Simulation summary

According to r2SCAN meta-GGA, InNa3O2 (Pmmm) has an E_form of -1.03 eV/atom. At the MACE-MPA-0 (machine-learned potential) level, Sc2GeHfO7 (Cm) shows a lowest zone-center optical phonon frequency (negative if imaginary) of 87.80 cm-1. According to DFT (PBEsol), rock-salt HfN (Fm-3m) has a mean density of states in a window of roughly ±0.2 eV centred on E_F of 0.300 states/eV per atom, a ⟨v_F⟩ of 11.01 10⁵ m/s, a polycrystalline shear modulus in the Voigt-Reuss-Hill approximation of 172.0 GPa, a Hill Young's modulus E_H of 431.1 GPa, a second-order elastic constant C11 of 648.2 GPa and a second-order elastic constant C12 of 112.9 GPa. In experiments on it, the shear modulus is 174 GPa (rock salt), the Young's modulus is 420 GPa (ceramic, 298 K, 5% porosity), the C11 is 679 GPa (rock salt) and the C12 is 119 GPa (295 K, neutron scattering). According to MACE-MPA-0 (machine-learned potential), Sr2ZrRuO6 (I4/m) (remark: without LO-TO splitting) has a maximum zone-center phonon frequency (no LO-TO splitting) of 720 cm-1. At the DFT (PBEsol) level, CuAu-ordered GaAs0.5Sb0.5 shows a length of lattice vector a of 4.178 Å, a unit-cell edge length c of 5.901 Å, a mass per unit volume of 5.420 g/cm^3, a mean NN distance of 2.531 Å, a minimum first-shell coordination distance d_min of Sb of 2.614 Å and a longest Sb–neighbour distance in the first coordination sphere of 2.614 Å. According to WC, PbSiO4 (I-4m2) (remark: doubtful: the gap is so narrow that the bands may be crossed or inverted) has a calculated band gap of 0.05 eV. At the DFT-LDA level, SiGe (Pmma) (+2% biaxial strain in the (010) plane) (remark: without LO-TO splitting) shows a maximum zone-center phonon frequency (no LO-TO splitting) of 464 cm-1. In experiments on Si0.5Ge0.5 (diamond-type random alloy, Fd-3m), the highest zone-centre phonon is 490 cm⁻¹ (film, 300 K, Raman scattering). At the SevenNet-0 (machine-learned potential) level, Li2TaNbO6 (C2) (+2% biaxial strain in the (100) plane) shows a strain-induced change in total energy of 3.555 meV/atom and a mean biaxial stress (tension positive) of 2.219 GPa. At the DFT (PBEsol) level, BaMgSe2 (R-3m) (at 6 GPa) shows a calculated smallest valence-to-conduction band gap at the same k-point of 2.212 eV. At the MACE-MPA-0 (machine-learned potential) level, KLi2PS4 (I-42m) shows a lowest zone-center optical phonon frequency (negative if imaginary) of 77.30 cm-1. At the PBEsol+SOC level, ordered Hf0.5Ti0.5Si2 (Amm2) shows a mean density of states in a window of roughly ±0.2 eV centred on E_F of 0.239 states/eV per atom. At the DFT (PBE) level, ScNi2Si2 (I4/mmm) shows a ρ_0 × λ (∥ c) of 6.481 10⁻¹⁶ Ω m². According to DFT (PBEsol), ordered In0.25Sc0.5Al0.25N (P-4m2) has a lowest zone-center optical phonon frequency (negative if imaginary) of 101.7 cm-1, a ⟨ε_∞⟩ of 6.495 and a mean long-wavelength refractive index of 2.549. According to r2SCAN meta-GGA, cubic perovskite LaFeO3 has a magnetic moment of 0.82 μB per atom. When LaFeO3 (orthorhombic perovskite, Pnma) is measured, the saturation moment per atom is 0.0088 μB (single crystal, in a saturating field, weak ferromagnetic moment of canted antiferromagnet, bulk). At the DFT (PBEsol) level, fluorite TiO2 (Fm-3m) shows a volume per atom of 9.1 Å³/atom. In the lab, TiO2 (P42/mnm) shows a volume of 10.41 Å³/atom (diffraction). At the r2SCAN meta-GGA level, ordered MoSe1.5Te0.5 (P3m1) (-1.5% biaxial strain in the (0001) plane) shows an electron band mass of 0.48 m_0.